Calculated properties

Ag2Mg4Sr (space group P4_2/mnm, tetragonal), (001) slab, thickness t = 6.8 Å | HSE12s | calculated band-gap energy: 0.0 eV
Sn4Zn2HgCdSb8 (space group C2, monoclinic) | HSE06 | calculated band-gap energy: 0.0 eV
In3Pd4Hf (space group I4/mmm, tetragonal), (100) slab, thickness t = 9.3 Å | HSE06 | calculated band-gap energy: 0.0 eV
HfGeN2O (space group Cc, monoclinic), (010) slab, thickness t = 9.3 Å | HSE03 (remark: doubtful: the cells may differ in a second way, such as a distortion that only some of them made, so their differences needn't come from the stated change) | calculated band-gap energy: 2.5 eV
NaRb2As (space group P6_3/mmc, hexagonal) | HSEsol | calculated band-gap energy: 0.6 eV
SnAu (space group Pm-3m), (110) surface, 7.4 Å film | MS0 | calculated band-gap energy: 0.0 eV; vs experiment: bulk SnAu (B8_1, P63/mmc): band gap 0 eV (a metal, no gap)
TaOBr2I (space group C2/m, monoclinic) | HSE06+D3(BJ) | calculated band-gap energy: 2.4 eV
AlAg2BO4 (space group I-4, tetragonal), (100) slab, thickness t = 4.8 Å | HSE12s | calculated band-gap energy: 3.4 eV
RhZn2Ga (space group P63/mmc) | HSE06 | calculated band-gap energy: 0.0 eV
CdNa2STe (space group P3m1, trigonal) | r2SCAN | calculated band-gap energy: 1.9 eV
dialuminum triselenide (Al2Se3) (space group P3m1, trigonal), atomically thin sheet, 2-layer-thick film | HSE06+D3(BJ) (remark: doubtful) | calculated band-gap energy: 0.2 eV; vs experiment: bulk Al2Se3 (α): band gap 3.1 eV
AlRu2Mo (space group P4/mmm, tetragonal) | HSE06 | calculated band-gap energy: 0.0 eV
RhSm (space group Pm-3m, cubic) | PBEsol+SOC | calculated band-gap energy: 0.0 eV
tetragonal barium dioxide, (100) slab, thickness t = 15.1 Å | HSE12 | calculated band-gap energy: 3.5 eV
LiAlH4 (space group I41/a), (001) surface, 5.2 Å film | HSEsol | calculated band-gap energy: 5.3 eV
Au4LaBa (space group P6/mmm, hexagonal), (11-20) slab, thickness t = 4.8 Å | HISS | calculated band-gap energy: 0.0 eV
ZnPd2Sc3 (space group P4/mmm, tetragonal) | HSEsol | calculated band-gap energy: 0.0 eV
V2CrMn (space group Fm-3m) | HSE06 | calculated band-gap energy: 0.0 eV
TaMgGe (space group P4/nmm, tetragonal), (001) slab, thickness t = 14.0 Å | HSE06 | calculated band-gap energy: 0.0 eV
strontium thioindate (SrIn2S4) (space group I422, tetragonal) | DD-r2SCANH | calculated band-gap energy: 3.9 eV
RhNaS2 (space group P-3m1, trigonal) | HSE06 | calculated band-gap energy: 2.1 eV
La2MnNiO6 (space group P21/c), (010) surface, 8.1 Å film | HSEsol | calculated band-gap energy: 2.2 eV; vs experiment: bulk La2MnNiO6 (P21/c): band gap 1.4 eV
AlPtRuTi (space group P4mm, tetragonal), (110) slab, thickness t = 6.6 Å | r2SCAN | calculated band-gap energy: 0.0 eV
TiHf4SSe9 (space group Cm, monoclinic) | HSE06+D3 | calculated band-gap energy: 0.9 eV
Pt4Fe (space group I4/m, tetragonal) | r2SCAN-L | calculated band-gap energy: 0.0 eV
AlCoCl6 (space group C2, monoclinic), atomically thin sheet, 2-layer-thick film | HISS | calculated band-gap energy: 4.2 eV
Zn2Ca3Sr (space group P4mm, tetragonal) | r2SCAN | calculated band-gap energy: 0.0 eV
Ga5As2Sb3 (space group I-4m2) | HSE06 | calculated band-gap energy: 0.7 eV
TiHf2NbC4 (space group R3m), (11-20) surface, 4.8 Å film | HSE06 | calculated band-gap energy: 0.0 eV
CuAu4 (space group I4/mmm, tetragonal), (101) slab, thickness t = 8.5 Å | r2SCAN | calculated band-gap energy: 0.0 eV
ZnNbSc2 (space group P4/mmm, tetragonal), (110) slab, thickness t = 4.3 Å | r2SCAN+SOC | calculated band-gap energy: 0.0 eV
Au2AgPt3Mg6Ba3 (space group Fmm2, orthorhombic) | HSEsol | calculated band-gap energy: 0.0 eV